Calculated properties

[r2SCAN] Ca2HfVSb4 (P2/m): volume = 27.0 Å³/atom
[PET-OMat-S (machine-learned potential)] YMgGa (P63mc), external pressure of 4 GPa: lowest zone-center optical phonon frequency (negative if imaginary) = 84.55 1/cm
[bond-order (force field)] wurtzite CdSe (P63mc), -1.5% [11-20] uniaxial strain: volume = 27.5 Å³/atom [measured: unstrained CdSe (P63mc): volume 28.05 Å³/atom (diffraction)]
[SevenNet-l3i5 (machine-learned potential)] AuGaSe2 (I-42m): volume = 27.9 Å³/atom
[PBEsol] CoNi3Si8 (Pm-3m), -2.25% [110] uniaxial strain, lateral dimensions fixed: DOS within ~0.4 eV of E_F = 0.164 states/eV per atom, elastic strain energy = 6.144 meV atom⁻¹, axial stress under uniaxial loading (tensile positive) = -7.030 GPa
[HSE06] SrCu (R-3m): ΔH_f = -0.09 eV atom⁻¹
[LDA] K2PbSnAs2 (P3m1): Debye temperature derived from elastic moduli = 201.3 K
[LDA] VNb2 (I4/mmm), constrained to the VMo2 lattice: DOS within ~0.2 eV of E_F = 1.301 states/eV per atom, ⟨v_F⟩ = 4.617 10⁵ m/s
[GAM] LaTiNi2 (Amm2) (remark: doubtful: the average over energy may be far from the value at the Fermi level itself, and can even change the other way): DOS within ~0.2 eV of E_F = 1.323 states/eV per atom
[r2SCAN] TaGaAs (P4/nmm): resistivity ρ at 300 K = 23.4 uOhm cm
[HSE06] CaAuInGa (C2/m), external pressure of 1.5 GPa: calculated energy gap = 0.00 eV
[PBEsol] TiNb2CN2 (I4/mmm): bulk elastic modulus = 296 GPa
[r2SCAN] Cs2PoI6 (I4/m): volume = 48.0 Å³/atom [measured: Cs2PoI6 (Fm-3m): volume 45.52 Å³/atom (diffraction)]
[r2SCAN] InGa2BAs4 (R3m): volume = 21.9 Å³/atom
[r2SCAN] Ag2Al (Cm): volume = 16.6 Å³/atom
[vdW-DF-cx] Ti2NbV3N6 (R3): DOS within ~0.4 eV of E_F = 0.586 states/eV per atom